| Formula | Space group | Method | Result | expt. |
|---|---|---|---|---|
| Au3GeS4 | I-42m | HSE06 hybrid DFT | C33 92.23 GPa; C44 27.02 GPa; polycrystalline Poisson's ratio ν (Hill average) 0.396 | - |
| Al2LaInSi | I4mm | GGA-PBEsol | C33 101.3 GPa; C44 18.90 GPa; free-carrier plasma energy averaged over all directions 4.596 eV; ħω_p,ab 4.312 eV; c-axis Drude plasma frequency 5.116 eV; bulk resistivity × MFP, directional mean 15.71 10⁻¹⁶ Ω m² | - |
| LaAu2GeSi | I4mm | HISS | C33 182.5 GPa; C44 73.62 GPa; polycrystalline Poisson's ratio ν (Hill average) 0.281; isotropic aggregate V_P 4.245 km s⁻¹; transverse elastic wave velocity in the polycrystal 2.341 km s⁻¹; Θ_D (elastic) 286.2 K | - |
| YAgS2 | P3m1 | GGA-PBEsol | C33 106.9 GPa; C44 9.49 GPa; polycrystalline Poisson's ratio ν (Hill average) 0.378; isotropic aggregate V_P 4.499 km s⁻¹; transverse elastic wave velocity in the polycrystal 1.991 km s⁻¹; Θ_D (elastic) 237.7 K | - |
| NbRh3In2 | P4/mmm | HSE03 | C33 263.6 GPa; C44 96.32 GPa; polycrystalline Poisson's ratio ν (Hill average) 0.322; isotropic aggregate V_P 5.144 km s⁻¹; transverse elastic wave velocity in the polycrystal 2.636 km s⁻¹; Θ_D (elastic) 348.1 K | - |
| Mg2PdAg | P4/mmm | r2SCAN meta-GGA | C33 96.68 GPa; C44 56.94 GPa; polycrystalline Poisson's ratio ν (Hill average) 0.332; isotropic aggregate V_P 4.424 km s⁻¹; transverse elastic wave velocity in the polycrystal 2.220 km s⁻¹; Θ_D (elastic) 289.3 K | - |
| SrPtSi3 | I4mm | GGA-PBEsol | C33 187.2 GPa; C44 66.24 GPa; polycrystalline Poisson's ratio ν (Hill average) 0.280; isotropic aggregate V_P 5.227 km s⁻¹; transverse elastic wave velocity in the polycrystal 2.891 km s⁻¹; Θ_D (elastic) 364.8 K | Debye temperature = 343 K (polycrystal, calorimetric, low-temperature heat capacity) |
| Ca2IrCdC | P4/mmm | HSE06 hybrid DFT | C33 397.4 GPa; C44 33.98 GPa; polycrystalline Poisson's ratio ν (Hill average) 0.252; isotropic aggregate V_P 4.682 km s⁻¹; transverse elastic wave velocity in the polycrystal 2.695 km s⁻¹; Θ_D (elastic) 324.6 K | - |
| Sr4SnSe5 | R-3m | PBEsol0 | C33 78.73 GPa; C44 40.75 GPa; polycrystalline Poisson's ratio ν (Hill average) 0.245; isotropic aggregate V_P 4.271 km s⁻¹; transverse elastic wave velocity in the polycrystal 2.483 km s⁻¹; Θ_D (elastic) 266.1 K | - |
| La2AgGa3 | P3m1 | GGA-PBEsol | C33 75.47 GPa; C44 51.33 GPa; polycrystalline Poisson's ratio ν (Hill average) 0.272; isotropic aggregate V_P 4.049 km s⁻¹; transverse elastic wave velocity in the polycrystal 2.265 km s⁻¹; Θ_D (elastic) 263.8 K | - |
| HgCd5S3Se3 | P3m1 | GGA-PBEsol | C33 88.59 GPa; C44 13.76 GPa; polycrystalline Poisson's ratio ν (Hill average) 0.368; isotropic aggregate V_P 3.682 km s⁻¹; transverse elastic wave velocity in the polycrystal 1.682 km s⁻¹; Θ_D (elastic) 189.3 K | - |
| Ga5AlN4As2 | P3m1 | GGA-PBEsol | C33 220.3 GPa; C44 47.99 GPa; polycrystalline Poisson's ratio ν (Hill average) 0.312; isotropic aggregate V_P 5.810 km s⁻¹; transverse elastic wave velocity in the polycrystal 3.035 km s⁻¹; Θ_D (elastic) 414.8 K | - |
| TaMoS3Te | P3m1 | rVV10 | C33 61.96 GPa; C44 9.03 GPa; polycrystalline Poisson's ratio ν (Hill average) 0.280 | - |
| Mg2GeSiP4 | I-4 | GGA-PBEsol | C33 77.94 GPa; C44 46.87 GPa; max. Γ phonon freq. (computed cell) 468.6 cm⁻¹; polycrystalline Poisson's ratio ν (Hill average) 0.311; isotropic aggregate V_P 6.517 km s⁻¹; transverse elastic wave velocity in the polycrystal 3.411 km s⁻¹ | - |
| Ti4C2GeZn | P-6m2 | GGA-PBEsol | C33 267.5 GPa; C44 81.80 GPa; polycrystalline Poisson's ratio ν (Hill average) 0.233; isotropic aggregate V_P 7.065 km s⁻¹; transverse elastic wave velocity in the polycrystal 4.170 km s⁻¹; Θ_D (elastic) 581.9 K | - |
| Hf2PtSe4Te2 | P3m1 | rVV10 | C33 36.19 GPa; C44 12.18 GPa; polycrystalline Poisson's ratio ν (Hill average) 0.251 | - |